crystal	symmetry	system	theory	remark	calculated Eg [eV]	experiment
W2Ga5	P4/mbm	(100) surface, 9.1 Å film	DFT-PBE	-	0.00	-
ordered In₀.₅Ga₀.₅P₀.₅As₀.₅	R3m, no. 160	-	hybrid DFT (HSE06)	-	0.48	-
CdInAlO₄	R3m, no. 160	(112̄0) face, 6.6 Å thick film	DFT-PBE	-	1.38	-
CuPt-ordered Ga₀.₅In₀.₅As	R3m, no. 160	(112̄0) face, 6.2 Å thick film	DFT-PBEsol	-	0.28	bulk Ga0.5In0.5As (alloy, F-43m): band gap 0.81 eV
Hf3S3Te2Se	-	sheet	hybrid DFT (HSE06)	-	0.85	-
RuAs₄	P2₁/c, no. 14	(010) face, 7.6 Å thick film	r²SCAN+rVV10	-	0.00	-
β-brass (CuZn)	-	(110) face, 6.2 Å thick film	DFT-PBE	-	0.00	bulk CuZn (Pm-3m): band gap 0 eV (metallic, no gap)
SnO₂	-	film, in (100) orientation,, approximately 12 Å thick, with S on the outermost O sites	hybrid DFT (HSE06)	-	0.66	-
CsMgCl3	P63/mmc	-	PBE0@PBE	-	7.53	band gap 8.5 eV
ordered W₀.₅Mo₀.₅TeS	-	2D form	HSEsol	-	1.74	-
LiFeAs	P4/nmm, no. 129	(100) face, 9.3 Å thick film	r²SCAN+rVV10	doubtful	0.00	-
Be₄La₂YScO₁₀	P1, no. 1	-	HSEsol	-	5.98	-
Pb5Se4Te	C2/m	(110) surface, 8.2 Å film	HSE06@PBE	-	1.36	-
ZrTiO4	C2/m	-	hybrid DFT (HSE06)	-	5.03	ZrTiO4 (alloy, Pbcn): band gap 3.65 eV (diffuse reflectance at room temperature)
BaTiS₃	Pm3̄m, no. 221	-	DFT (r2SCAN)	-	0.00	BaTiS3 (hexagonal, P63cm): band gap 0.3 eV (approximate value)
SnSiO4	I-4	-	r²SCAN+D3(BJ)	-	3.78	-
L10 PtZn	-	(110) face, 14.2 Å thick film	revPBE	-	0.00	-
ordered Sn₀.₅Si₀.₅C	P4̄m2, no. 115	-	DFT (r2SCAN)	-	1.40	-
GaAl2Sb2As	Imm2	(100) surface, 4.3 Å film	r²SCAN+D3(BJ)	-	1.81	-
GaSn	-	(100) film, about 11 Å thick, with Si for the outermost Sn	DFT-PBE	-	0.00	-
ordered In₀.₄Al₀.₆P	Imm2, no. 44	-	hybrid DFT (HSE06)	-	1.93	-
Ag3NbTe3S	R3m	-	DFT-PBEsol	-	0.90	-
corundum-type Ti₂O₃	-	(0001) face, 4.6 Å thick film	RPBE	-	0.00	bulk Ti2O3 (corundum, R-3c): band gap 0.2 eV (approximate, semiconducting phase below 390 K)
ordered Sb₂Se₂.₅S₀.₅	Pmn2₁, no. 31	2D form, number of layers: 2	HSE06@PBE	-	1.34	-